Computed values

## GeNb2O6 [Cc]
DFT-r2SCAN results
calculated E_gap: 2.08 eV

## trigonal NaBe4P3 (sodium beryllium phosphide) [P-3m1]
DFT-HSE06 results
calculated E_gap: 1.15 eV

## monoclinic Li2ZnSnSe4 (lithium zinc tin selenide) [Pc]
HSEsol results
calculated E_gap: 2.59 eV
measured: band gap = 1.87 eV (monoclinic)

## CsK2Bi [Fm-3m]
HSE06 with spin-orbit coupling results
calculated E_gap: 0.59 eV

## cubic MnTc2O4 (manganese technetium oxide) [Fd-3m]
r2SCAN+U results
calculated E_gap: 0.00 eV

## KAuO2 [Pmmm]
DFT-HSE06 results
calculated E_gap: 2.88 eV

## tetragonal barium tritelluride [P-421m]
HSEsol results
calculated E_gap: 1.44 eV

## Cu4I3Br [P-43m]
HSE06+D3 results
calculated E_gap: 2.50 eV

## triclinic FeCr3S6 (iron chromium sulfide) [P-1]
DFT-r2SCAN results
calculated E_gap: 0.29 eV

## monoclinic NaLu2NbO6 (sodium lutetium niobium oxide) [Pc]
DFT-HSE06 results
calculated E_gap: 5.16 eV

## Gd2S3-type scandium oxide
DFT-HSE06 results
calculated E_gap: 4.04 eV
measured: Sc2O3 (Ia-3): band gap = 5.7 eV

## monoclinic Na2LiVO4 (sodium lithium vanadium oxide) [Pc]
DFT-HSE06 results
calculated E_gap: 5.68 eV

## monoclinic Si3N2H3Cl7 [Cm]
r2SCAN+D4 results
calculated E_gap: 6.14 eV

## monoclinic TiGeBr6 [C2]
HSE06+D3 results
calculated E_gap: 1.84 eV

## tetragonal Th2B3S2 [I4/mmm]
DFT-r2SCAN results
calculated E_gap: 0.00 eV

## tetragonal RbAlH4 (rubidium aluminum hydride) [I41/amd]
r2SCAN+rVV10 results
calculated E_gap: 4.53 eV

## BeInI4 [P222]
r2SCAN+rVV10 results
calculated E_gap: 2.46 eV

## double perovskite Cs2NaScBr6 [Fm-3m]
DFT-HSE06 results
calculated E_gap: 4.56 eV

## rhombohedral NaBiTe2 (sodium bismuth telluride) [R-3m]
HSE06 with spin-orbit coupling results
calculated E_gap: 0.74 eV

## trigonal cesium silver bismuth chloride [P-3m1]
DFT-HSE06 results
calculated E_gap: 4.23 eV
measured: Cs2AgBiCl6 (Fm-3m): optical gap = 2.61 eV (UV-vis absorption)

## tetragonal LaLiSbAs [P4/nmm]
DFT-PBE results
calculated E_gap: 0.00 eV

## hexagonal ZnSrOSe [P63mc]
DFT-HSE06 results
calculated E_gap: 3.19 eV

## NaFeOSe [Pna21]
DFT-r2SCAN results
calculated E_gap: 1.60 eV

## rhombohedral Th3UO8 (thorium uranium oxide) [R-3m]
DFT-r2SCAN results
calculated E_gap: 0.52 eV

## rhombohedral Lu3Co8Zn intermetallic [R-3m]
DFT-r2SCAN results
calculated E_gap: 0.00 eV

## orthorhombic sodium magnesium fluoride [Pnma]
DFT-HSE06 results
calculated E_gap: 9.56 eV

## AgAuTe2Se2 [P2/c]
DFT-r2SCAN results
calculated E_gap: 0.00 eV

## tetragonal NaMnSi (sodium manganese silicide) [P4/nmm]
DFT-r2SCAN results
calculated E_gap: 0.00 eV

## TiNbF8 [Cmmm]
DFT-HSE06 results
calculated E_gap: 1.85 eV

## cubic lithium orthotantalate [I-43m]
DFT-HSE06 results
calculated E_gap: 6.14 eV
measured: Li3TaO4 (alloy, Fm-3m): band gap = 4.65 eV

## tetragonal NbTaB2O8 [I-4m2]
DFT-HSE06 results
calculated E_gap: 4.56 eV

## tetragonal BaThV2O8 (barium thorium vanadium oxide) [I-4m2]
DD-r2SCANH with spin-orbit coupling results
calculated E_gap: 5.54 eV